formula; symmetry; system; theory; remark; ΔHf [eV/atom]; expt.
SnSi6C7; #160; -; PET-OMat-S (machine-learned potential); -; 0.0; -
InGa5NSb5; Pmm2; -; PET-OMat-S (machine-learned potential); -; 0.0; -
Ba2InSbSe5; Cmc21; -; r2SCAN; doubtful: it includes the strain energy of another functional's geometry; -1.4; -
klockmannite CuSe; #194; P63/mmc starting geometry; MACE-MPA-0 (machine-learned potential); doubtful: it includes the strain energy of another functional's geometry; -0.1; formation enthalpy = -39.5 kJ/mol (298 K)
ordered Cd0.5Mg0.5WO4; #3; -; LDA; -; -2.5; -
PbSiCSn; R3m; -; r2SCAN; doubtful: it includes the strain energy of another functional's geometry; 0.2; -
ordered W0.5Mo0.5O3; #74; -; r2SCAN; -; -2.2; -
BiSbTe3; #12; -; PBEsol; doubtful: it includes the strain energy of another functional's geometry; -0.1; -
GeBi2STe3; Imm2; -; SevenNet-0 (machine-learned potential); -; -0.1; -
Mg2Hg4S3Te3; #156; -; PET-OMat-S (machine-learned potential); -; -0.5; -
HfSiO4; Pmc21; -; PBE; -; -3.0; HfSiO4 (I41/amd): formation enthalpy = -2050 kJ/mol (powder, 298 K, drop solution calorimetry)
TaVSe2; R-3m; -; SevenNet-l3i5 (machine-learned potential); doubtful: it relaxed to a cell whose proportions differ from the given one's by over 8%; -0.2; -
HfNbN2; #8; -; PET-OMAD-S (machine-learned potential); -; -1.6; -
ordered Hf0.5Ti0.5; #166; -; PBEsol; -; 0.1; -
ordered Si0.5Sn0.5; #221; -; PET-OMat-S (machine-learned potential); -; 0.5; -
La3FeAl2O9; #123; -; PBEsol; -; -3.1; -